orthorhombic Ir3Pt9Al4 intermetallic (space group Amm2)
functional: SevenNet-l3i5 (machine-learned potential)
formation enthalpy: -0.63 eV atom⁻¹

hexagonal strontium chloride (space group P6_3/mmc)
functional: r2SCAN+D3(BJ)
volume: 24.5 Å³/atom
experiment: SrCl2 (Fm-3m): volume 28.30 Å³/atom (diffraction)

monoclinic ordered Zr0.5Ti0.5Se1.5Te0.5 (space group Cm), -1% biaxial strain in the (100) plane
functional: r2SCAN+rVV10
calculated VBM–CBM gap: 0.00 eV

orthorhombic magnesium mercury zinc sulfide (MgHg4Zn2S7) (space group Imm2)
functional: SevenNet-l3i5+D3(BJ) (machine-learned potential)
compression modulus: 61 GPa

cubic beryllium germanide (Be2Ge) (space group Fm-3m)
functional: DFT (r2SCAN)
ρ: 3.910 g/cc
avg. NN distance rNN: 2.321 Å
length of lattice vector a: 5.360 Å
mean bond length between the Be site and its 4 nearest neighbours: 2.321 Å

rhombohedral H4MnP3NS6 (space group R3)
functional: hybrid DFT (HSE06)
net magnetization: 0.33 μ_B/atom

trigonal BaFeSbO6 (space group P312), spins ferromagnetic
functional: OFR2
largest atomic spin magnetic moment: 2.286 μ_B

tetragonal Cu3Sn intermetallic (space group I4/mmm)
functional: PET-MAD-S 1.6 (machine-learned potential)
volume: 14.1 Å³/atom
experiment: Cu3Sn (Cmcm): volume 14.27 Å³/atom (293 K, diffraction)